Cd6SSe5 [P2/m] was studied in r²SCAN (remark: doubtful: the gap is so narrow that the bands may be crossed or inverted), where its calculated smallest direct gap equals 0.314 eV. Within MEAM (force field), Ni3Al4 [C2/m] (remark: doubtful: it relaxed to a cell whose proportions differ from the given one's by over 8%) is found to have a volume of 14.0 Å³/atom. L10 NiFe (+1.5% axial strain along [100] at fixed cross-section) was studied in SevenNet-0 (machine-learned potential), where its energy relative to the unstrained cell equals 1.878 meV/atom and its uniaxial stress, positive in tension equals 3.477 GPa. Ti3NbO8 [P2/m] was studied in MACE-MPA-0 (machine-learned potential), where its volume equals 11.1 Å³/atom. aluminium niobate [P2/c] was studied in PBEsol, where its formation energy equals -2.94 eV/atom. chromium trifluoride [R-3c] (alternating spin-up and spin-down (10-10) planes) was studied in rSCAN, where its calculated band gap equals 2.44 eV. body-centered cubic lithium metal was studied in rVV10, where its volume equals 19.9 Å³/atom. Experiment gives it a volume of 21.61 Å³/atom (293 K, diffraction). SiGe [Pmm2] was studied in PBE (remark: without LO-TO splitting), where its highest zone-center phonon frequency equals 461 cm-1. In the lab, Si0.5Ge0.5 (diamond-type random alloy, Fd-3m) shows a highest zone-centre phonon of 490 cm⁻¹ (film, 300 K, Raman scattering). ditungsten boride [I4/mcm] (under biaxial strain of -2% in the (001) plane) was studied in PET-OMat-S (machine-learned potential), where its volume equals 12.2 Å³/atom. In experiments on unstrained W2B (I4/mcm), the volume is 12.26 Å³/atom (diffraction). Within PBE, TbCoGe [Pnma] is found to have a volume of 17.6 Å³/atom. Within vdW-DF-cx, Mg2PCl [R3m] is found to have a lowest optical phonon at the zone centre (negative if imaginary) of 55.22 cm⁻¹. Within r²SCAN, Pt3PdGeSi3 [Pm] (+1.5% biaxial strain in the (100) plane) is found to have a volume of 15.6 Å³/atom.